{"compound": "LiC", "space_group": "Immm", "system": "+1% biaxial strain in the (010) plane", "method": "PBEsol", "static dielectric constant": 6.3}
{"compound": "Al2SeS", "space_group": "No. 187", "method": "PBE+D3(BJ)", "static dielectric constant": 8.3}
{"compound": "zinc-blende GaN", "space_group": "F-43m", "system": "+0.75% uniaxial strain along [001]", "method": "PBE", "static dielectric constant": 11.1, "measured": "unstrained GaN (zincblende, F-43m): static permittivity = 9.3"}
{"compound": "antifluorite sodium sulfide", "space_group": "No. 225", "system": "+1% (001) biaxial strain, out-of-plane dimension fixed", "method": "PBE", "static dielectric constant": 7.2, "measured": "unstrained Na2S (Fm-3m): static permittivity = 5"}
{"compound": "GeF2", "space_group": "P41212", "method": "PBEsol", "static dielectric constant": 20.0}
{"compound": "HP3-silicon disulfide", "system": "+1.6% (001) biaxial strain, out-of-plane dimension fixed", "method": "PBE", "static dielectric constant": 7.3}
{"compound": "AlN", "space_group": "F-43m", "system": "-0.75% uniaxial strain along [111]", "method": "PBE", "static dielectric constant": 8.4, "measured": "AlN (F-43m): static permittivity = 8.07 (film, from the ellipsometric dielectric function)"}
{"compound": "Ga4P3As", "space_group": "No. 38", "system": "under 6 GPa", "method": "PBE", "static dielectric constant": 12.5}
{"compound": "cubic barium chloride", "space_group": "No. 225", "method": "PBE", "static dielectric constant": 8.4, "measured": "BaCl2 (Pnma): static permittivity = 11.4 (293 K, anhydrous)"}
{"compound": "SnSi4C5", "space_group": "P3m1", "system": "+3% uniaxial strain along [11-20]", "method": "PBEsol", "static dielectric constant": 11.4}
{"compound": "ZnTeO4", "space_group": "No. 216", "method": "PBEsol", "static dielectric constant": 6.4}
{"compound": "NaNCO", "space_group": "R3m", "system": "+2.4% uniaxial strain along [0001]", "method": "PBE", "static dielectric constant": 4.9}